Calculated properties

Crystal & Space group & System & measured & Functional & Remark & Result \\
\hline
21R-SiC & - & (10$\bar{1}$0)-plane biaxial strain: -0.8% & unstrained SiC (α, P63mc): hole mass = 1 m_e (weighted average) & GFN1-xTB (tight binding) & - & direction-averaged hole mass m$_{h}$ (harmonic mean) 0.932 m₀ \\
KRbMn2F6 & Fm-3m & - & - & HSE06 & - & calculated minimum direct energy gap 5.392 eV; maximum local spin moment 4.628 μ_B \\
CrNaO$_{2}$ & C2/m & (001) plane strained biaxially by -4.5%, remaining dimensions unchanged & - & LDA & - & magnetization M 0.00 μ_B/atom \\
InCu2Sb & P-6m2 & - & - & r2SCAN & - & D(E) averaged from about 0.2 eV below to about 0.2 eV above E$_{F}$ 0.300 states/eV per atom; mean Fermi velocity ⟨v$_{F}$⟩ 10.03 10⁵ m/s \\
AlBAs2 & R3m & - & - & SevenNet-l3i5 (machine-learned potential) & - & cell volume per atom 18.9 Å3/atom \\
1T-TaS$_{2}$ & - & at 2 GPa & - & LDA & - & frequency of the lowest Γ-point optical mode (negative values denote imaginary frequencies) 239.2 cm-1 \\
Mg2TiZrO6 & R3 & - & - & PBE & doubtful & effective mass of electrons 3.92 m₀ \\
rocksalt RbF & Fm$\bar{3}$m & - & volume = 22.43 Å³/atom (diffraction) & optB86b-vdW & - & cell volume per atom 22.2 Å3/atom \\
NbTaS$_{5}$ & Pmm2 & - & - & PBE & doubtful: it relaxed to a cell whose proportions differ from the given one's by over 8% & heat of formation -0.79 eV per atom \\
tetragonal NaPdPSe4 & #140 & - & - & PET-OMAD-S (machine-learned potential) & - & heat of formation -0.42 eV per atom \\
Sn$_{2}$CdMgO$_{6}$ & R3 & (0001)-plane biaxial strain: +3% & - & HSE06@PBE & - & calculated minimum direct energy gap 2.848 eV \\
TiMg$_{2}$GeO$_{6}$ & R3 & (0001)-plane biaxial strain: -1.6% & - & MACE-MPA-0 (machine-learned potential) & - & cell volume per atom 10.1 Å3/atom \\
WMoTe4 & P-6m2 & +0.5% biaxial strain in the (0001) plane & - & GW (G0W0 from PBE) & - & calculated minimum direct energy gap 1.247 eV \\
TaSi$_{3}$C$_{3}$Sn & Pmm2 & - & - & PBE & - & heat of formation 0.29 eV per atom \\
cubic CsPbBr3 & Pm-3m & - & - & PBE+D3(BJ) & - & VRH Poisson's ratio 0.306; longitudinal sound velocity v$_{l}$ (polycrystalline) 2.692 km s⁻¹; transverse acoustic velocity v$_{T}$ in polycrystalline form 1.424 km s⁻¹; elastic Debye temperature θ$_{D}$ 136.0 K \\
TiNbCN & P4/mmm & on the lattice of HfNbCN & - & PET-MAD-S 1.6 (machine-learned potential) & - & frequency of the lowest Γ-point optical mode (negative values denote imaginary frequencies) 129.8 cm-1 \\
fluorite TiO$_{2}$ & - & at 6 GPa & TiO2 (P42/mnm) at ambient pressure: electronic permittivity = 6.34 (average over crystal directions); TiO2 (phase not stated) at ambient pressure: refractive index = 2.71 (average index), size of the birefringence = 0.287 (single crystal) & r2SCAN & - & frequency of the lowest Γ-point optical mode (negative values denote imaginary frequencies) 119.0 cm-1; ε$_{∞}$ (isotropic average) 8.729; n$_{avg}$ (long-wavelength limit, mean over directions) 2.954; refractive index difference n$_{e}$ − n$_{o}$ 0.000 \\
W$_{2}$CSi & P$\bar{6}$m2 & - & - & PET-MAD-S 1.6 (machine-learned potential) & - & heat of formation -0.08 eV per atom \\
LiSbS$_{2}$ & R$\bar{3}$m & uniaxial strain ∥ [11$\bar{2}$0]: +1% & - & PET-OMat-S+D3(BJ) (machine-learned potential) & - & cell volume per atom 19.5 Å3/atom \\
SnGa$_{8}$GeO$_{16}$ & P$\bar{1}$ & - & - & MACE-MPA-0+D3(BJ) (machine-learned potential) & - & cell volume per atom 11.5 Å3/atom \\
Al$_{2}$Ga$_{2}$P$_{3}$As & Pm & - & - & PBE0@PBE & - & calculated electronic band gap 2.61 eV \\
SnGe3O8 & Immm & - & - & LDA & - & effective mass of electrons 0.19 m₀ \\
HgMnBa$_{2}$S$_{4}$ & P4/mmm & +4.5% shear, axes [100] and [001] & - & HSE06 & - & magnetization M 0.61 μ_B/atom \\
Sb5Al3P4As4 & P1 & - & - & PBE+D3(BJ) & doubtful: it relaxed to a cell whose proportions differ from the given one's by over 8% & heat of formation -0.05 eV per atom \\